Compound, Space group, Case, measured, Theory, Remark, Result
WSSe, #187, -, -, rSCAN, doubtful: it includes the strain energy of another functional's geometry, ΔEf -0.8 eV per atom
HfTi5N6, #10, "(001) biaxial strain, ε∥ = -3.6%, ε⊥ = 0", -, PET-OMat-S (machine-learned potential), -, E_strained − E_unstrained 54.32 meV atom⁻¹; mean biaxial stress (tension positive) -25.98 GPa
AsGaSe2Te, #160, -, -, r²SCAN+rVV10, -, average DOS within approximately ±0.2 eV of the Fermi level 0.107 states/eV per atom
Ca2BiTaO6, #87, under an applied pressure of 2 GPa, -, MACE-MPA-0 (machine-learned potential), -, volume per atom 14 Å3/atom
NbWMoS6, -, 2D form, -, DFT (PBE), -, calculated energy gap 0.0 eV
Pb3Ti2SnO9, #99, ε_biax = -1.5% in the (001) plane, -, r2SCAN meta-GGA, doubtful: it includes the strain energy of another functional's geometry, E_strained − E_unstrained 1.814 meV atom⁻¹
Sb2Te3, -, "2D form, biaxially strained in plane by +3%", -, DFT (PBE), -, electron affinity χ 4.8 eV
MgTiO3, #15, -, "MgTiO3 (R-3): formation enthalpy -1570 kJ/mol (298 K, Kubaschewski's thermochemical tables)", MACE-MPA-0 (machine-learned potential), -, ΔEf -3.0 eV per atom
C14 Laves phase BaMg2, -, -, -, DFT-LDA, -, lowest optical phonon frequency at Γ (imaginary shown as negative) 49.47 1/cm
MnTi2O4 spinel, -, -, -, PBE+U, -, ΔEf -2.9 eV per atom
VAsCl, P3m1, +3% biaxial strain in the (0001) plane, -, PBE+D3(BJ), -, volume per atom 18 Å3/atom
ZnSb2P2I2, #160, -, -, r2SCAN meta-GGA, doubtful: it includes the strain energy of another functional's geometry, ΔEf 0.0 eV per atom
L12 Pd3Fe, -, -, "bulk modulus 188 GPa (atomically ordered cubic (Cu3Au type), single crystal, high-pressure single-crystal neutron diffraction)", DFT (PBEsol), -, B0 200 GPa
Pd3AgSn, #160, -, -, DFT (PBE), -, θD from elastic constants 186.6 K
cubic VO, -, -, -, AM05, -, net magnetic moment μ 0.0 μB/atom
SnSi2CGe2, #44, [010] axis strained uniaxially by +1.6%, -, DFT (PBE), -, volume per atom 20 Å3/atom
FePt2Au, #123, -, -, MACE-MPA-0 (machine-learned potential), not the ground state, volume per atom 15 Å3/atom
CdAc4HgGe2, #166, -, -, PET-OMat-S (machine-learned potential), without LO-TO splitting, top zone-centre optical mode 108 1/cm
MnFe, #187, -, -, DFT (PBEsol), -, volume per atom 10 Å3/atom
cubic Laves phase SrPd2, Fd-3m, -, -, DFT (PBEsol), without LO-TO splitting, top zone-centre optical mode 221 1/cm
CaCNP, #160, -, -, HSEsol, -, calculated Eg^dir 2.598 eV
B2 CoFe, Pm-3m, +3% uniaxial strain along [111], unstrained CoFe (Pm-3m): volume 11.66 Å³/atom (diffraction), EAM (force field), -, volume per atom 12 Å3/atom
ScTaMo2, #10, -, -, DFT (PBE), -, average DOS within approximately ±0.2 eV of the Fermi level 0.965 states/eV per atom; Fermi velocity averaged over the Fermi surface 4.141 10⁵ m/s
ZrPtS2Se2, -, "2D form, +3% in-plane uniaxial strain perpendicular to the shortest lattice vector, other dimensions fixed", -, HSE06@PBE, -, calculated Eg^dir 1.561 eV
Cr2NF2Cl, #47, -, -, SevenNet-0 (machine-learned potential), without LO-TO splitting, top zone-centre optical mode 346 1/cm
Cs2LaTa2O8, #123, [100] axis strained uniaxially by +1.6%, -, DFT (PBE), "doubtful: the average over energy may be far from the value at the Fermi level itself, and can even change the other way", average DOS within approximately ±0.4 eV of the Fermi level 0.380 states/eV per atom
TiTaNbC3, #6, +3% shear deformation between [001] and [100], -, DFT (PBEsol), -, average DOS within approximately ±0.4 eV of the Fermi level 0.320 states/eV per atom; E_strained − E_unstrained 7.636 meV atom⁻¹; shearing stress 7.561 GPa
ZrTi3Si4, Cmc21, -, -, r²SCAN+rVV10, -, average DOS within approximately ±0.4 eV of the Fermi level 0.354 states/eV per atom
GaAlAs2, #156, ε_biax = +3% in the (0001) plane, -, PET-OMat-S (machine-learned potential), -, volume per atom 25 Å3/atom
Ca2LaGeP, #99, -, -, DFT (PBEsol), -, average DOS within approximately ±0.2 eV of the Fermi level 0.233 states/eV per atom
cubic perovskite PbSnO3, -, -, -, RPBE, without LO-TO splitting, top zone-centre optical mode 618 1/cm
NdO2, #225, under an applied pressure of 4 GPa, -, DFT (PBEsol), -, volume per atom 12 Å3/atom